Calculated properties

crystal  space group  system  theory  remark  result  experimental value
ZnAlAsS  R3m  (11-20) surface plane, 7.8 Å film  LDA  -  ionization potential 5.75 eV  -
MgTa3Fe8  P3m1  neutral Fe vacancy (site 4 of 4), 36-atom cell  r2SCAN  -  density of states within about 0.4 eV of the Fermi level 0.718 states/eV per atom; spin polarisation near the Fermi level 4.29 %; net spin moment of the cell 38.7 μB; largest spin moment on one atom 2.187 μB  -
ordered In0.8Al0.2As  I-4  -  vdW-DF-cx  -  calculated gap between filled and empty levels 0.151 eV  -
BaAg2SiSe2Te2  Fmm2  (110) surface, 3.6 Å film  HISS  doubtful: it includes the strain energy of another functional's geometry  surface energy 0.23 J/m²  -
W2MoGe2Si4  I4mm  (110) surface plane, 6.9 Å film  HSE06  -  work function 4.30 eV  -
CuBSSe  I2_12_12_1  -  HSE06  -  calculated band gap 2.56 eV  -
VCr2Pt8  Immm  -  LDA  doubtful: it includes the strain energy of another functional's geometry  formation energy -0.16 eV per atom  -
BiInS3  Cm  -  SCAN+rVV10  -  volume 24.0 Å³ per atom  -
Mg3RhCu2  -  (110) film, about 9 Å thick, with Zn for the outermost Mg  HSEsol  doubtful  density of states within about 0.2 eV of the Fermi level 0.363 states/eV per atom  -
AgNiO2  C2/m  -  r2SCAN  -  volume 11.4 Å³ per atom  AgNiO2 (R-3m): volume 11.45 Å³/atom (diffraction)
V4ZnC2S  P-6m2  neutral Zn antisite on the C site, 32-atom cell  r2SCAN+rVV10  -  density of states within about 0.4 eV of the Fermi level 0.594 states/eV per atom  -
GaBi3  Pm-3m  -  PBEsol  -  volume 28.0 Å³ per atom  -